Calculated properties

r²SCAN gives gamma-TaON a pressure dependence ∂ν$_i$/∂P of the highest-frequency vibration of 5.3 cm-1/GPa, a mode Grüneisen parameter of the highest-frequency phonon of 1.32, a minimum mode Grüneisen parameter for frequencies at or above 50 cm-1 of -3.4 and a bulk modulus B of 239 GPa.
r²SCAN predicts that neodymium aluminium borate in R32, no. 155 has a pressure dependence ∂ν$_i$/∂P of the highest-frequency vibration of 5.0 cm-1/GPa, a mode Grüneisen parameter of the highest-frequency phonon of 0.70, a minimum mode Grüneisen parameter for frequencies at or above 50 cm-1 of -0.06 and a bulk modulus B of 191 GPa.
r²SCAN predicts that Ba$_3$Te$_2$O$_9$ in P6$_3$/mmc has a pressure dependence ∂ν$_i$/∂P of the highest-frequency vibration of 5.8 cm-1/GPa, a mode Grüneisen parameter of the highest-frequency phonon of 0.56, a minimum mode Grüneisen parameter for frequencies at or above 50 cm-1 of 0.06 and a bulk modulus B of 75 GPa.
r²SCAN gives alpha-LaSc$_3$(BO$_3$)$_4$ a pressure dependence ∂ν$_i$/∂P of the highest-frequency vibration of 5.9 cm-1/GPa, a mode Grüneisen parameter of the highest-frequency phonon of 0.64, a minimum mode Grüneisen parameter for frequencies at or above 50 cm-1 of -1.4 and a bulk modulus B of 145 GPa.
r²SCAN+rVV10 gives Mg$_2$CdZn$_2$Se$_5$ in Imm2 a pressure dependence ∂ν$_i$/∂P of the highest-frequency vibration of 7.4 cm-1/GPa, a mode Grüneisen parameter of the highest-frequency phonon of 1.36, a minimum mode Grüneisen parameter for frequencies at or above 50 cm-1 of -1.9 and a bulk modulus B of 57 GPa.
r²SCAN gives MnFeGe in P$\bar{3}$m1 a pressure dependence ∂ν$_i$/∂P of the highest-frequency vibration of 3.4 cm-1/GPa, a mode Grüneisen parameter of the highest-frequency phonon of 1.08, a minimum mode Grüneisen parameter for frequencies at or above 50 cm-1 of 0.99 and a bulk modulus B of 87 GPa.
r²SCAN+rVV10 gives CdCl2-type CdBr$_2$ in R$\bar{3}$m a pressure dependence ∂ν$_i$/∂P of the highest-frequency vibration of 2.6 cm-1/GPa, a mode Grüneisen parameter of the highest-frequency phonon of 0.30, a minimum mode Grüneisen parameter for frequencies at or above 50 cm-1 of 0.3 and a bulk modulus B of 20 GPa.
r²SCAN+rVV10 predicts that ZrTe5 in Cmcm has a pressure dependence ∂ν$_i$/∂P of the highest-frequency vibration of 3.1 cm-1/GPa, a mode Grüneisen parameter of the highest-frequency phonon of 0.29, a minimum mode Grüneisen parameter for frequencies at or above 50 cm-1 of -0.25 and a bulk modulus B of 22 GPa.
r²SCAN predicts that Ti5Se4 in I4/m has a pressure dependence ∂ν$_i$/∂P of the highest-frequency vibration of 4.3 cm-1/GPa, a mode Grüneisen parameter of the highest-frequency phonon of 0.77, a minimum mode Grüneisen parameter for frequencies at or above 50 cm-1 of -1.0 and a bulk modulus B of 55 GPa.
r²SCAN predicts that L12 NbZn3 in Pm-3m has a pressure dependence ∂ν$_i$/∂P of the highest-frequency vibration of 3.4 cm-1/GPa, a mode Grüneisen parameter of the highest-frequency phonon of 1.88, a minimum mode Grüneisen parameter for frequencies at or above 50 cm-1 of 1.4 and a bulk modulus B of 136 GPa.
r²SCAN predicts that Ni$_5$Al$_3$ in Cmmm has a pressure dependence ∂ν$_i$/∂P of the highest-frequency vibration of 3.5 cm-1/GPa, a mode Grüneisen parameter of the highest-frequency phonon of 1.62, a minimum mode Grüneisen parameter for frequencies at or above 50 cm-1 of 1.2 and a bulk modulus B of 188 GPa.
r²SCAN gives NiPtSi$_2$ in P2$_1$/m a pressure dependence ∂ν$_i$/∂P of the highest-frequency vibration of 3.1 cm-1/GPa, a mode Grüneisen parameter of the highest-frequency phonon of 1.40, a minimum mode Grüneisen parameter for frequencies at or above 50 cm-1 of 1.4 and a bulk modulus B of 187 GPa.
r²SCAN+rVV10 predicts that YBi$_2$Cu$_2$O$_4$Se$_2$ in I4/mmm has a pressure dependence ∂ν$_i$/∂P of the highest-frequency vibration of 4.7 cm-1/GPa, a mode Grüneisen parameter of the highest-frequency phonon of 0.62, a minimum mode Grüneisen parameter for frequencies at or above 50 cm-1 of 0.48 and a bulk modulus B of 72 GPa.
r²SCAN+rVV10 predicts that C$_6$H$_8$NNaO$_5$ in Ima2 has a pressure dependence ∂ν$_i$/∂P of the highest-frequency vibration of -6.9 cm-1/GPa, a mode Grüneisen parameter of the highest-frequency phonon of -0.04 and a bulk modulus B of 19 GPa.
r²SCAN gives Mg$_2$PN$_3$ in Cmc2$_1$ a pressure dependence ∂ν$_i$/∂P of the highest-frequency vibration of 5.1 cm-1/GPa, a mode Grüneisen parameter of the highest-frequency phonon of 0.81, a minimum mode Grüneisen parameter for frequencies at or above 50 cm-1 of 0.35 and a bulk modulus B of 159 GPa.
r²SCAN predicts that CsCl-type RuSi has a pressure dependence ∂ν$_i$/∂P of the highest-frequency vibration of 3.1 cm-1/GPa, a mode Grüneisen parameter of the highest-frequency phonon of 3.74, a minimum mode Grüneisen parameter for frequencies at or above 50 cm-1 of 3.74 and a bulk modulus B of 280 GPa.
r²SCAN predicts that Sc$_3$S$_4$ in C2/m has a pressure dependence ∂ν$_i$/∂P of the highest-frequency vibration of 5.8 cm-1/GPa, a mode Grüneisen parameter of the highest-frequency phonon of 1.16, a minimum mode Grüneisen parameter for frequencies at or above 50 cm-1 of 0.54 and a bulk modulus B of 69 GPa.
r²SCAN+rVV10 predicts that SrTeO$_3$·H$_2$O in P2$_1$/c has a pressure dependence ∂ν$_i$/∂P of the highest-frequency vibration of -44.3 cm-1/GPa, a mode Grüneisen parameter of the highest-frequency phonon of -0.57, a minimum mode Grüneisen parameter for frequencies at or above 50 cm-1 of -0.9 and a bulk modulus B of 42 GPa.
r²SCAN predicts that Co2TbB2 in I4/mmm has a pressure dependence ∂ν$_i$/∂P of the highest-frequency vibration of 3.6 cm-1/GPa, a mode Grüneisen parameter of the highest-frequency phonon of 0.90, a minimum mode Grüneisen parameter for frequencies at or above 50 cm-1 of -0.13 and a bulk modulus B of 151 GPa.
r²SCAN gives FeNi$_5$ in Cmmm a pressure dependence ∂ν$_i$/∂P of the highest-frequency vibration of 3.1 cm-1/GPa, a mode Grüneisen parameter of the highest-frequency phonon of 2.30, a minimum mode Grüneisen parameter for frequencies at or above 50 cm-1 of 1.72 and a bulk modulus B of 214 GPa.
r²SCAN gives La$_6$MoO$_{12}$ in R$\bar{3}$ a pressure dependence ∂ν$_i$/∂P of the highest-frequency vibration of 5.0 cm-1/GPa, a mode Grüneisen parameter of the highest-frequency phonon of 0.91, a minimum mode Grüneisen parameter for frequencies at or above 50 cm-1 of 0.73 and a bulk modulus B of 131 GPa.
r²SCAN predicts that pyrochlore Nd$_2$Sn$_2$O$_7$ has a pressure dependence ∂ν$_i$/∂P of the highest-frequency vibration of 5.6 cm-1/GPa, a mode Grüneisen parameter of the highest-frequency phonon of 1.43, a minimum mode Grüneisen parameter for frequencies at or above 50 cm-1 of 0.7 and a bulk modulus B of 181 GPa. In experiments on it, the bulk modulus is 199 GPa (polycrystal, ultrasonic resonance).
r²SCAN predicts that triclinic Mg$_2$B$_2$O$_5$ has a pressure dependence ∂ν$_i$/∂P of the highest-frequency vibration of 6.2 cm-1/GPa, a mode Grüneisen parameter of the highest-frequency phonon of 0.50, a minimum mode Grüneisen parameter for frequencies at or above 50 cm-1 of -0.25 and a bulk modulus B of 121 GPa.
r²SCAN gives CaCu$_2$O$_3$ in Pmmn a pressure dependence ∂ν$_i$/∂P of the highest-frequency vibration of 2.7 cm-1/GPa, a mode Grüneisen parameter of the highest-frequency phonon of 0.27, a minimum mode Grüneisen parameter for frequencies at or above 50 cm-1 of -0.8 and a bulk modulus B of 65 GPa.
r²SCAN gives SrZnOSe in P6$_3$mc a pressure dependence ∂ν$_i$/∂P of the highest-frequency vibration of 6.5 cm-1/GPa, a mode Grüneisen parameter of the highest-frequency phonon of 0.67, a minimum mode Grüneisen parameter for frequencies at or above 50 cm-1 of 0.1 and a bulk modulus B of 62 GPa.
r²SCAN gives Ba$_2$Cu$_2$AlF$_{12}$ in P$\bar{1}$ a pressure dependence ∂ν$_i$/∂P of the highest-frequency vibration of 5.1 cm-1/GPa, a mode Grüneisen parameter of the highest-frequency phonon of 0.51, a minimum mode Grüneisen parameter for frequencies at or above 50 cm-1 of 0.36 and a bulk modulus B of 64 GPa.
r²SCAN+rVV10 gives Mg$_2$CdTeSe$_2$ in Cmc2$_1$ a pressure dependence ∂ν$_i$/∂P of the highest-frequency vibration of 9.3 cm-1/GPa, a mode Grüneisen parameter of the highest-frequency phonon of 1.49, a minimum mode Grüneisen parameter for frequencies at or above 50 cm-1 of -1.1 and a bulk modulus B of 47 GPa.
r²SCAN predicts that BiNiSe in P2$_1$3 has a pressure dependence ∂ν$_i$/∂P of the highest-frequency vibration of 4.4 cm-1/GPa, a mode Grüneisen parameter of the highest-frequency phonon of 1.97, a minimum mode Grüneisen parameter for frequencies at or above 50 cm-1 of 0.6 and a bulk modulus B of 90 GPa.
r²SCAN+U predicts that Mn2In2O7 in Fd-3m has a pressure dependence ∂ν$_i$/∂P of the highest-frequency vibration of 5.6 cm-1/GPa, a mode Grüneisen parameter of the highest-frequency phonon of 1.63, a minimum mode Grüneisen parameter for frequencies at or above 50 cm-1 of 0.36 and a bulk modulus B of 219 GPa. Experimentally, it has a bulk modulus of 240 GPa (powder, high-pressure X-ray diffraction).
r²SCAN+U gives TaMo$_2$O$_8$ in Cm a pressure dependence ∂ν$_i$/∂P of the highest-frequency vibration of 3.7 cm-1/GPa, a mode Grüneisen parameter of the highest-frequency phonon of 0.05 and a bulk modulus B of 15 GPa.
r²SCAN+rVV10 gives V$_3$Te$_2$ in I4/mmm a pressure dependence ∂ν$_i$/∂P of the highest-frequency vibration of 7.1 cm-1/GPa, a mode Grüneisen parameter of the highest-frequency phonon of 0.98, a minimum mode Grüneisen parameter for frequencies at or above 50 cm-1 of 0.27 and a bulk modulus B of 41 GPa.
r²SCAN predicts that ziesite (Cu$_2$V$_2$O$_7$) has a pressure dependence ∂ν$_i$/∂P of the highest-frequency vibration of 4.4 cm-1/GPa, a mode Grüneisen parameter of the highest-frequency phonon of 0.31 and a bulk modulus B of 69 GPa. Experimentally, it has a bulk modulus of 53.9 GPa (single crystal, single-crystal X-ray diffraction in helium).